First-principles data

With Stillinger-Weber (force field), we obtain for Cd2SeTe in P3m1 (-1% biaxial strain in the (11-20) plane) a total energy per atom referenced to zero strain of 1.719 meV atom⁻¹ and a direction-averaged in-plane stress σ_ip (positive for tension) of -0.901 GPa.

With rev-vdW-DF2, we obtain for RuPt in P-6m2 (at 4 GPa) a N(E) within ~0.2 eV of E_F of 1.395 states/eV per atom and an average electron speed at the Fermi level of 3.603 10⁵ m/s.

With PBE, we obtain for Sc5V2C7 in Cmmm a cell length a of 7.720 angstrom, a lattice parameter b of 13.77 angstrom and a lattice constant c of 3.230 angstrom.

Calculations on a sheet of ZrSnSe4 (+6% biaxial strain in its plane) with PBE yield an average nearest-neighbor distance ⟨d_NN⟩ of 2.751 angstrom, a thickness between the outermost atoms of 2.975 angstrom, a distance from selenium to the closest atom in its first coordination shell of 2.733 angstrom and a d_max from Se to its first coordination shell of 2.879 angstrom.

Calculations on Nb2O5 in I4/mmm with PBE0@PBE yield a computed min. direct gap of 3.580 eV. Experimentally, Nb2O5 (orthorhombic T-phase, Pbam) has a band gap of 3.42 eV (powder, UV-vis spectroscopy).

With PET-OMAD-S (machine-learned potential), we obtain for Hf3ZrMo8 in R3m (+1.6% biaxial strain in the (0001) plane) a total energy per atom referenced to zero strain of 5.963 meV atom⁻¹ and a direction-averaged in-plane stress σ_ip (positive for tension) of 3.432 GPa.

Calculations on wurtzite ZnS (-1% biaxial strain in the (10-10) plane) with PBE yield a total energy per atom referenced to zero strain of 1.762 meV atom⁻¹ and a direction-averaged in-plane stress σ_ip (positive for tension) of -1.325 GPa.

With PBEsol, we obtain for MgLaHg2 in Fm-3m (+2% uniaxial strain along [110]) a N(E) within ~0.2 eV of E_F of 0.503 states/eV per atom and an average electron speed at the Fermi level of 7.078 10⁵ m/s.